DFT results

Task: estimate the MACE-MPA-0 (machine-learned potential) result for Ni3Mo2Al in P4/mmm.
Answer: K0 216 GPa

Q: What does DFT-PBEsol give for chalcopyrite ZnSnP2 in I-42d (+2% biaxial strain in the (110) plane)?
A: The mean atomic volume is 22.9 A^3/atom.

Task: estimate the DFT (r2SCAN) result for FeB-type MnB ((010)-plane biaxial strain: +1.5%, cell clamped out of plane).
Answer: average nearest-neighbor distance 1.989 Å, shortest center-to-vertex distance in the B coordination polyhedron 1.803 Å and d_max from B to its first coordination shell 1.803 Å

Task: estimate the PET-MAD-S 1.6 (machine-learned potential) result for ZrIrSi in Pnma.
Answer: E_f -1.20 eV per atom

Q: What does PBEsol+DMFT give for rhombohedral Ta₅Cr₂ in R3̄m, No. 166 (under biaxial strain of -1.5% in the (0001) plane)?
A: The largest long-lived d-shell local moment in the paramagnetic state is 0.308 Bohr magnetons, the largest instantaneous d-shell magnetic moment is 1.914 Bohr magnetons and the quasiparticle mass renormalisation is 1.141.

Task: estimate the DFT-PBEsol result for orthorhombic Ti₃Co₅Al₄ in Pmm2, No. 25.
Answer: theoretical bandgap 0.00 eV

Q: What does hybrid DFT (HSE06) give for PbS in Cmcm?
A: The onset of the high-absorption region (α ≥ 10/μm) is 2.249 eV, the R at 589 nm is 39.12 %, the optical constant n at 589 nm is 4.325, the optical constant n at 193 nm is 1.209 and the extinction coefficient at 193 nm is 2.091.
When PbS (Fm-3m) is measured, the refractive index is 4.19 (at 6000 nm).

Q: What does hybrid DFT (HSE06) give for monoclinic SnGeSi₂O₈ in Pm, No. 6 (using the TiGeSi₂O₈ cell parameters)?
A: The theoretical bandgap is 4.91 eV.

Q: What does DFT (LDA) give for cubic Cu₂MnGa in Fm3̄m, No. 225 (noncollinear tetrahedral spin configuration) (remark: doubtful)?
A: The net spin moment is 0.00 μB/atom.

Q: What does DFT (r2SCAN) give for orthorhombic TaMoCo₃Ni₃ in Amm2, No. 38?
A: The unit cell dimension a is 4.121 Å, the unit-cell edge length b is 5.108 Å, the c-axis length is 8.782 Å, the theoretical density is 11.31 g cm⁻³ and the average nearest-neighbor distance is 2.472 Å.

Task: estimate the DFT (LDA) result for Cs2InCrI6 in Fm-3m (remark: not the ground state).
Answer: theoretical bandgap 0.42 eV

Task: estimate the HSE06+D3 result for C4H12Cl2PtS2 in P21/c (at 1.5 GPa).
Answer: theoretical minimum direct band gap 4.134 eV

Q: What does WC give for cubic IrRu₇ in Fm3̄m, No. 225?
A: The average DOS within approximately ±0.2 eV of the Fermi level is 0.965 states/eV per atom.

Task: estimate the DFT-PBEsol result for Ga4AlP3As2 in Imm2.
Answer: mean atomic volume 21.2 A^3/atom

Q: What does DFT (r2SCAN) give for rhombohedral Pt₂ZnSn₄ in R3̄m, No. 166?
A: The theoretical density is 10.12 g cm⁻³, the average nearest-neighbor distance is 2.700 Å, the unit cell dimension a is 4.455 Å, the c-axis length is 26.65 Å and the Zn-site bond length averaged over the 8 nearest neighbours is 2.844 Å.

Task: estimate the r2SCAN+rVV10 result for tetragonal Ca₂LiGa₃Al₄ in P4̄m2, No. 115 (using the Ca₂CuGa₃Al₄ cell parameters).
Answer: average DOS within approximately ±0.2 eV of the Fermi level 0.213 states/eV per atom

Q: What does r2SCAN-L give for orthorhombic Sc₄SbTe₃ in Pmm2, No. 25 (remark: doubtful: it includes the strain energy of another functional's geometry)?
A: The E_f is -1.24 eV per atom.

Task: estimate the DFT (r2SCAN) result for tetragonal NbAg₃ in P4/nmm, No. 129 (uniaxial [001] strain of -1%).
Answer: R at 589 nm 66.93 %, optical constant n at 589 nm 2.104, extinction coefficient at 589 nm 3.977, optical constant n at 193 nm 1.044 and extinction coefficient at 193 nm 1.778

Q: What does SevenNet-0 (machine-learned potential) give for cubic Cu₇Sb in Fm3̄m, No. 225 (remark: without LO-TO splitting)?
A: The highest optical phonon frequency at Γ is 222 cm-1.

Task: estimate the PET-OMat-S (machine-learned potential) result for rhombohedral VMoF₆ in R3̄, No. 148.
Answer: mean atomic volume 14.7 A^3/atom

Task: estimate the hybrid DFT (HSE06) result for orthorhombic Sc₆IrCo₅ in Cmmm, No. 65 (uniaxial [001] strain of +4.5%).
Answer: net spin moment 0.10 μB/atom

Q: What does MACE-MPA-0 (machine-learned potential) give for tetragonal NbPt₅Zn₂ in I4/mmm, No. 139 (under biaxial strain of -2% in the (001) plane)?
A: The energy relative to the unstrained structure is 10.39 meV atom⁻¹ and the ⟨σ∥⟩ (tension positive) is -5.707 GPa.

Q: What does hybrid DFT (HSE06) give for cubic SrCaRuH₆ in F4̄3m, No. 216?
A: The unit cell dimension a is 7.396 Å, the theoretical density is 3.855 g cm⁻³ and the average nearest-neighbor distance is 1.913 Å.

Q: What does DFT-PBEsol give for cubic MgTaCo₂ in Fm3̄m, No. 225?
A: The E_f is -0.12 eV per atom.

Task: estimate the DFT (r2SCAN) result for monoclinic Mg₂FeTaN₄ in P2/m, No. 10 (remark: not the ground state).
Answer: net spin moment 0.00 μB/atom

Q: What does PBEsol+SOC give for tetragonal Pb₂CaNSb in P4/mmm, No. 123?
A: The average DOS within approximately ±0.2 eV of the Fermi level is 0.367 states/eV per atom.

Q: What does DFT (r2SCAN) give for trigonal WMoCo in P3m1, No. 156?
A: The net spin moment is 0.53 μB/atom.

Task: estimate the DFT (LDA) result for monoclinic Ir₆CoNi in C2/m, No. 12 (120° magnetic spiral).
Answer: theoretical bandgap 0.00 eV

Task: estimate the hybrid DFT (HSE06) result for rhombohedral PbZn₆S₇ in R3m, No. 160.
Answer: theoretical minimum direct band gap 1.755 eV

Task: estimate the DFT-PBEsol result for Pt2RhCo4Ni in P4/mmm.
Answer: average DOS within approximately ±0.2 eV of the Fermi level 1.227 states/eV per atom, spin polarization near the Fermi level -48.12 %, highest spin magnetic moment among all atomic sites 1.771 Bohr magnetons, magnetocrystalline anisotropy per atom (positive favours an easy axis over an easy plane) 0.748 meV atom⁻¹, magnetocrystalline anisotropy energy density (positive for an easy axis) 9.854 MJ/m³ and mL (most magnetic element) 0.085 Bohr magnetons

Q: What does DFT-PBEsol give for monoclinic Sr₂CoB₂O₆ in C2/m, No. 12 (under biaxial strain of +3% in the (001) plane)?
A: The theoretical bandgap is 0.00 eV.
In experiments on unstrained Sr2CoB2O6 (C2/m), the band gap is 3.5 eV (powder, UV-vis diffuse reflectance).

Task: estimate the SevenNet-0 (machine-learned potential) result for rhombohedral LaSn₂NbO₆ in R3̄, No. 148.
Answer: mean atomic volume 15.9 A^3/atom